DFT results

* orthorhombic Ir1 Sn4 in Ccce, no. 68, (001) facet, d<sub>slab</sub> = 6.3 Å: DFT (PBEsol) calculated band gap 0.00 eV; vs measured: bulk Ir1 Sn4 (I41/acd): band gap 0 eV (a metal, no gap)
* orthorhombic VOCl (vanadium(III) oxide chloride) in Pmmn, no. 59: r2SCAN+rVV10 (remark: doubtful: the gap is so narrow that the bands may be crossed or inverted) calculated band gap 0.14 eV; vs measured: band gap 2.1 eV
* monoclinic S1 Se3 W2 in Cm, no. 8: PBE+D3(BJ) calculated band gap 0.85 eV
* cubic Hf1 W1 in Pm-3m, no. 221, (110) facet, d<sub>slab</sub> = 7.0 Å: DFT-LDA calculated band gap 0.00 eV
* bulk Janus 3R-MoSSe, nanosheet, layer count 4: PBE+D3(BJ) (remark: doubtful: the gap is so narrow that the bands may be crossed or inverted) calculated band gap 0.03 eV; vs measured: MoSSe (P3m1): optical gap 1.68 eV (film, 1 layer, photoluminescence)
* cubic Co3 Mn1 in Pm-3m, no. 221, (111) facet, d<sub>slab</sub> = 7.9 Å: optB86b-vdW (remark: doubtful) calculated band gap 0.00 eV
* tetragonal Co1 Ni1 Pt1 Ru1 in P4mm, no. 99, (110) facet, d<sub>slab</sub> = 7.4 Å: DFT (PBEsol) calculated band gap 0.00 eV
* orthorhombic nickel monosilicide in Pnma, no. 62, (100) facet, d<sub>slab</sub> = 12.7 Å: DFT (PBEsol) calculated band gap 0.00 eV; vs measured: bulk NiSi (Pnma): band gap 0 eV (metallic, no gap)
* dhcp Pd in P63/mmc, (0001) surface, 6.8 Å film: LDA+SOC calculated band gap 0.00 eV; vs measured: bulk Pd (Fm-3m): band gap 0 eV (a metal, no gap)
* monoclinic Sb<sub>2</sub>S<sub>3</sub> (antimony sulfide) in C2/m, no. 12, nanosheet, layer count 2: HSE06@PBE calculated band gap 1.67 eV; vs measured: bulk Sb2S3 (stibnite, Pnma): band gap 1.72 eV
* LaIr2Si2 in I4/mmm, (100) surface, 6.2 Å film: vdW-DF-cx calculated band gap 0.00 eV; vs measured: bulk LaIr2Si2 (P4/nmm): band gap 0 eV (a metal, no gap)
* orthorhombic Ge1 O8 Si1 Sn2 in Immm, no. 71: DFT (PBEsol) calculated band gap 1.42 eV
* rock salt zinc(II) oxide in Fm-3m, no. 225: HSE06@PBE calculated band gap 2.71 eV; vs measured: ZnO (wurtzite, P63mc): band gap 3.2 eV
* rhombohedral S1 Se1 Zn2 in R3m, no. 160, (11-20) facet, d<sub>slab</sub> = 7.9 Å: HSE06@PBE calculated band gap 3.12 eV
* CaMg2Sb2 in P-3m1: PBE+D3(BJ) calculated band gap 0.74 eV
* monoclinic Ge1 N4 Si2 in P2<sub>1</sub>/m, no. 11: hybrid DFT (HSE06) calculated band gap 5.14 eV
* cubic As1 In4 Sb3 in P-43m, no. 215: r2SCANh calculated band gap 0.44 eV
* YScGa2N4 in P2/m: GW (G0W0@PBE) calculated band gap 2.26 eV
* rhombohedral Al1 In1 Sb2 in R3m, no. 160: MS2 calculated band gap 0.85 eV
* 2H-copper indium oxide, (11-20) facet, d<sub>slab</sub> = 5.0 Å: DFT (PBEsol) calculated band gap 0.34 eV
* Ag3Sb in Pmmn, (100) surface, 7.4 Å film: PBEsol+D3 calculated band gap 0.00 eV; vs measured: bulk Ag3Sb (phase not stated): band gap 0 eV (metallic, no gap)
* rhombohedral C1 Sc2 Se1 in R-3m, no. 166, (11-20) facet, d<sub>slab</sub> = 5.3 Å: revPBE (remark: doubtful: the gap is so narrow that the bands may be crossed or inverted) calculated band gap 0.09 eV
* BeCl2 in P-3m1, sheet, 2 layers: hybrid DFT (HSE06) calculated band gap 7.32 eV
* orthorhombic Ta<sub>2</sub>O<sub>5</sub> (tantala) in Cmmm, no. 65, (010) facet, d<sub>slab</sub> = 19.7 Å: HSE06@PBE calculated band gap 2.84 eV; vs measured: bulk Ta2O5 (phase not stated): band gap 3.9 eV